Compound	Symmetry	System	observed	Functional	Remark	Result
ordered InTe₀.₅Se₀.₅	R3m, no. 160	-	-	hybrid DFT (HSE06)	-	computed minimum direct band gap 0.474 eV
NaZn3Al	P6/mmm	-	-	PET-MAD-S 1.6 (machine-learned potential)	without LO-TO splitting	highest optical phonon frequency at Γ 320 cm-1
trigonal Te	-	+3.6% biaxial strain in the (0001) plane, other dimensions held	unstrained Te (P3221): highest zone-centre phonon 141 cm⁻¹ (Raman at room temperature)	PET-OMAD-S+D3(BJ) (machine-learned potential)	without LO-TO splitting	highest optical phonon frequency at Γ 100 cm-1
wurtzite BeO	-	+3.6% biaxial strain in the (0001) plane	unstrained BeO (P63mc): band gap 10.6 eV	hybrid DFT (HSE06)	-	computed minimum direct band gap 8.575 eV
F₄SnSr	R3̄m, no. 166	-	-	MS2	doubtful: it includes the strain energy of another functional's geometry	formation energy -3.06 eV atom⁻¹
Al₂BiO₆Sc	R3, no. 146	+1.6% uniaxial strain along [0001]	-	mBJ	-	harmonic mean of the directional hole effective masses 1.978 m0
RuCo3NiSi10	Imm2	-	-	DFT (PBEsol)	-	formation energy -0.52 eV atom⁻¹
Al₂GaIn₃N₆	P3m1, no. 156	-	-	PBE0@PBE	-	computed minimum direct band gap 1.800 eV
wurtzite BeTe	-	-	-	DFT (PBE)	-	lowest Γ-point phonon frequency excluding acoustic modes (imaginary reported as negative) 67.92 cm-1
C	R3̄m, no. 166	+1.6% biaxial strain in the (0001) plane	unstrained C (diamond, Fd-3m): highest zone-centre phonon 1332 cm⁻¹ (single crystal, T2g, Raman)	DFT-LDA	without LO-TO splitting	highest optical phonon frequency at Γ 1520 cm-1
NbO₂	I4₁/amd, no. 141	-	NbO2 (I41/a): volume 11.72 Å³/atom (diffraction)	DFT (r2SCAN)	-	volume per atom 11.8 A^3/atom
ordered PbTe₀.₅S₀.₅	R3̄m, no. 166	-1.5% biaxial strain in the (0001) plane	-	DFT (PBE)	-	lowest Γ-point phonon frequency excluding acoustic modes (imaginary reported as negative) 24.27 cm-1
AsNb	I4₁md, no. 109	+1% biaxial strain in the (110) plane	unstrained AsNb (I41md): volume 17.39 Å³/atom (diffraction)	DFT-LDA	-	volume per atom 17.3 A^3/atom
ordered In₀.₅Ga₀.₅Se	R3m, no. 160	-	-	r²SCAN+rVV10	-	computed band gap 0.87 eV
ThCr2Si2-type As₂BaPd₂	I4/mmm, no. 139	+2.4% biaxial strain in the (001) plane	-	PET-MAD-S 1.6 (machine-learned potential)	-	E_strain 8.564 meV atom⁻¹; average in-plane stress (tensile positive) 2.623 GPa
CdI2-type I₂Mg	-	+2.4% biaxial strain in the (0001) plane	unstrained I2Mg (P-3m1): volume 34.18 Å³/atom (150 K, diffraction)	PBE+D3	doubtful	volume per atom 35.8 A^3/atom
Al₇Co	P2/m, no. 10	+3% biaxial strain in the (001) plane	-	DFT (r2SCAN)	-	electronic DOS in a window of about ±0.2 eV centered on the Fermi energy 0.415 states/eV per atom
AgHf₂InO₆	I4̄2m, no. 121	-	-	DFT (PBE)	-	harmonic mean of the directional hole effective masses 2.262 m0
K2NaBiF6	P4/mmm	-	-	HSE06@PBE	-	computed band gap 4.50 eV
Na2ZnSe2	Ibam	-	a = 6.628 Å (300 K, powder XRD, on the paper's own axes)	DFT (PBEsol)	-	a-axis length 6.575 Å; b-axis lattice constant 11.66 Å; c lattice constant 6.077 Å; crystal density 3.838 g cm⁻³; avg. NN distance r_NN 2.640 Å
In₃N₆Sc₂Y	P3m1, no. 156	-	-	PET-MAD-S 1.6 (machine-learned potential)	without LO-TO splitting	highest optical phonon frequency at Γ 629 cm-1
CrMo₄N₆Zr	P3m1, no. 156	-	-	DFT-LDA	-	electronic DOS in a window of about ±0.4 eV centered on the Fermi energy 0.521 states/eV per atom; spin polarization around the Fermi energy 10.49 %; maximum local spin moment 1.184 μ_B
BaO₆Ru₂Sr	P4/mmm, no. 123	-	-	DFT-LDA	-	electronic DOS in a window of about ±0.2 eV centered on the Fermi energy 0.691 states/eV per atom; spin polarization around the Fermi energy 9.74 %
ordered In₀.₅Ga₀.₅Sb	P3m1, no. 156	-	-	DFT (PBEsol)	without LO-TO splitting	highest optical phonon frequency at Γ 206 cm-1